First-principles data

crystal; symmetry; case; functional; computed band gap [eV]; experiment
ruthenium aluminide; P2/m; -; optB88-vdW; 0.0; RuAl (Pm-3m): band gap = 0 eV (metallic, no gap)
Ni2In-type calcium hydride; P6₃/mmc; started as P63/mmc; HSE12; 1.8; -
BFCl2; Cmcm; at 6 GPa; rVV10; 4.4; -
Nb₂MoCN₂; I4/mmm; -; r2SCAN-L; 0.0; -